Simulation summary

Crystal; Symmetry; Case; Theory; Remark; Result; lab value
Hf3ZrO8; P-42m; -; DFT (PBE); doubtful; orientationally averaged effective hole mass (harmonic average) 1.348 mₑ; -
cubic NaTaO3; Pm-3m; +3% biaxial strain in the (001) plane, other dimensions held; GW (G0W0@PBE); -; theoretical band gap 3.3 eV; unstrained NaTaO3 (phase not stated): band gap = 4.0 eV (powder, NiO-loaded photocatalyst)
CdZnTe2; R3m; -; DFT-LDA; -; "c33 88.10 GPa; c44 16.88 GPa; VRH Poisson's ratio 0.329; polycrystalline P-wave velocity 3.545 km/s; speed of sound (shear waves, polycrystal) 1.791 km/s; Debye temperature from elastic constants 192.3 K"; -
Hf1 S4 Zr1; #88; -; DFT (PBEsol); -; theoretical band gap 1.0 eV; -
Hg1 Pb1 S2; #115; -; PET-OMat-S (machine-learned potential); -; mean atomic volume 32 Å3/atom; -
Ga2 Ge2 Te5; #164; -2.4% (0001) biaxial strain; r2SCAN+rVV10; -; lattice strain perpendicular to the (0001) planes 2.017 %; -
Ge3 S2 Se2 Sn1; #6; +1.6% (001) biaxial strain; rVV10; -; "lattice parameter a 4.534 Å; lattice parameter b 3.983 Å; unit-cell edge length c 11.11 Å; mass density 4.623 g/cm^3; average distance from each atom to its closest neighbor 2.539 Å; minimum first-shell coordination distance d_min of Sn 2.701 Å"; -
Ga1 O6 Sc3; #148; under 6 GPa pressure; DFT (PBE); -; "wavenumber of the lowest-lying optical phonon at the Brillouin zone centre (negative if imaginary) 171.6 cm⁻¹; average high-frequency dielectric constant 4.519; orientationally averaged refractive index in the long-wavelength limit 2.126; birefringence Δn (n_e − n_o) -0.116"; -
O3 Sr1 Zr1; #160; -; GW (G0W0@PBE); -; theoretical band gap 5.1 eV; -
Mg2 Pb1 S4 Sn1; #65; -; PET-OMAD-S (machine-learned potential); without LO-TO splitting; ω_max(Γ) 271 cm⁻¹; -
Hf1 N1 Nb1 O3; #4; ε_biax = -1.5% in the (001) plane, all other strains zero; DFT (PBEsol); -; "strain energy E_s 9.821 meV per atom; mean in-plane stress (negative in compression) -9.402 GPa"; -
K1 Ni1 O9 P3; #146; +0.75% (11-20) biaxial strain; DFT (PBE); -; mean atomic volume 15 Å3/atom; unstrained K1 Ni1 O9 P3 (R3): volume = 14.58 Å³/atom (diffraction)
antiperovskite Ca3GeN; -; -; MS2; -; mean atomic volume 22 Å3/atom; volume = 21.53 Å³/atom (diffraction)
zincblende TaC; -; -; DFT (r2SCAN); -; mean atomic volume 14 Å3/atom; TaC (Fm-3m): volume = 11.04 Å³/atom (diffraction)
P2Se3; R-3m; -; r2SCAN+rVV10; -; wavenumber of the lowest-lying optical phonon at the Brillouin zone centre (negative if imaginary) -106.3 cm⁻¹; -
S1 Se1 Sn2; #166; -; SevenNet-0 (machine-learned potential); -; "isotropic shear modulus μ (Hill approximation) 19.18 GPa; Young's modulus (Voigt–Reuss–Hill average) 51.15 GPa; c11 75.55 GPa; c12 34.22 GPa; c13 44.14 GPa; c33 64.41 GPa"; -
PbZrO2Se; P4/mmm; -; B3LYP; -; theoretical minimum direct band gap 2.200 eV; -
Mg4 O7 Zn3; #166; +3% uniaxial deformation along [1-100]; DFT (r2SCAN); -; "unit-cell edge length c 51.08 Å; mass density 4.993 g/cm^3; average distance from each atom to its closest neighbor 2.104 Å; minimum first-shell coordination distance d_min of Zn 2.117 Å; maximum first-shell bond length around zinc 2.203 Å; average transverse strain -0.660 %"; -
Al3TaO7; Cmmm; -; DFT (PBE); -; "mass density 5.265 g/cm^3; average distance from each atom to its closest neighbor 1.894 Å; lattice parameter a 6.319 Å; lattice parameter b 9.813 Å; unit-cell edge length c 3.804 Å; mean first-shell distance ⟨R⟩ for the Al site 2.167 Å"; -
BaCrSb2; I4/mmm; at 1.5 GPa; DFT (PBEsol); -; "density of states within about 0.2 eV of the Fermi energy 0.719 states/eV per atom; highest spin moment of any atom 3.023 μ_B"; -
Al5 As1 P4; #82; -2% (001) biaxial strain; DFT (PBEsol); without LO-TO splitting; ω_max(Γ) 445 cm⁻¹; -
Al2 As3 In1; #156; -; B3PW91; -; theoretical minimum direct band gap 2.020 eV; -
RuPdGe2; Pmc21; -; DFT (PBEsol); -; density of states within about 0.2 eV of the Fermi energy 0.186 states/eV per atom; -
Mo1 S4 W1; #187; -2% (0001) biaxial strain; GFN1-xTB (tight binding); doubtful: it relaxed to a cell whose proportions differ from the given one's by over 8%; theoretical band gap 1.4 eV; unstrained Mo1 S4 W1 (alloy, P63/mmc): band gap = 1.4 eV (photoluminescence at ambient conditions)
PdNi2; I4/mmm; -; EAM (force field); -; bulk modulus K 151 GPa; -
P2 Pd1; #15; +1.5% (001) biaxial strain; DFT (r2SCAN); -; wavenumber of the lowest-lying optical phonon at the Brillouin zone centre (negative if imaginary) 125.8 cm⁻¹; -
Pr2Fe12Si7; P-6; -; DFT (PBE); -; mean atomic volume 13 Å3/atom; -
Cd1 Hg1 Te2; #160; -; revPBE+D3; doubtful: the gap is so narrow that the bands may be crossed or inverted; theoretical minimum direct band gap 0.086 eV; -
Ca1 O2 Sr1; #187; -; GW (G0W0@PBE); -; theoretical band gap 4.8 eV; -
Al1 Fe1 O6 Ti2; #25; -; rev-vdW-DF2; -; mean atomic volume 11 Å3/atom; -
Pb4 S2 Se1 Te1; #6; +1.5% (100) biaxial strain; rev-vdW-DF2; doubtful: the gap is so narrow that the bands may be inverted; CBM effective mass 0.34 mₑ; -
Co1 Mn3 Ni2 P3; #38; -; DFT (PBE); -; mean atomic volume 11 Å3/atom; -